DFT results

## ordered W0.5Mo0.5O2 [No. 187], ε_biax = -3% in the (0001) plane, all other strains zero
PBE+D3(BJ) results
avg. NN distance r_NN: 2.019 Å
min. Mo–1NN distance: 2.013 Å
longest Mo bond length in the first coordination shell: 2.013 Å

## K2VPO6 [Fm-3m], at 9 GPa
PBE results
volume per atom: 9.7 Å^3/atom
experiment: K2VPO6 (P21/c) at ambient pressure: volume 16.20 Å³/atom (296 K, diffraction)

## H2O [P42nm], +3.6% uniaxial strain along [001], other dimensions held
LDA results
strain energy: 1.054 meV atom⁻¹
uniaxial stress (tension positive): 2.096 GPa

## ZrSi2O6 [No. 21], at 4 GPa
PBE results
electron effective mass: 0.59 m_0

## Hf4AlN3 [No. 194], +0.5% (0001) biaxial strain
PBEsol results
unit cell dimension a: 3.181 Å
lattice parameter c: 24.50 Å
calculated density: 12.11 g/cm³
avg. NN distance r_NN: 2.316 Å
min. Hf–1NN distance: 2.217 Å
longest Hf bond length in the first coordination shell: 2.271 Å

## TaNbVN3 [No. 156], at 8 GPa
PBEsol results
volume per atom: 9.6 Å^3/atom

## Sn3Si2GeO12 [No. 3], at 10 GPa
r2SCAN results
frequency of the lowest Γ-point optical mode (negative values denote imaginary frequencies): 25.82 cm⁻¹

## InAlN2 [P3m1]
PBEsol results
unit cell dimension a: 3.312 Å
lattice parameter c: 16.30 Å
calculated density: 5.461 g/cm³
avg. NN distance r_NN: 1.966 Å

## Na6S5O [No. 143], -1% uniaxial deformation along [1-100]
PBEsol results
unit cell dimension a: 7.442 Å
lattice parameter c: 5.314 Å
calculated density: 2.033 g/cm³
avg. NN distance r_NN: 2.262 Å
min. O–1NN distance: 1.717 Å
longest O bond length in the first coordination shell: 1.717 Å

## ordered ScGa0.5Al0.5Se3 [No. 146]
PBE results
hole effective mass (harmonic mean over directions): 0.357 m_0

## ordered Ge0.75Si0.25 [No. 166], +1% (0001) biaxial strain
GFN1-xTB (tight binding) results
frequency of the lowest Γ-point optical mode (negative values denote imaginary frequencies): 46.11 cm⁻¹

## AuCu3-type ScGa3
SevenNet-l3i5 (machine-learned potential) results
remark: without LO-TO splitting
maximum zone-center phonon frequency (no LO-TO splitting): 198 cm⁻¹

## Cs3NbO8 [No. 121]
r2SCAN results
calculated E_g: 3.27 eV

## Al2RuFeO6 [No. 146], +1.5% (0001) biaxial strain
PBEsol results
remark: doubtful
strain perpendicular to the (0001) plane: -1.317 %

## Ca5Ga2As6 [No. 55], -1.2% (100) biaxial strain
r2SCAN results
longest Ga bond length in the first coordination shell: 2.677 Å
strain perpendicular to the (100) plane: 0.534 %

## Ba3Fe2O5 [No. 71]
PBE+U results
unit cell dimension a: 3.825 Å
cell length b: 4.147 Å
lattice parameter c: 21.70 Å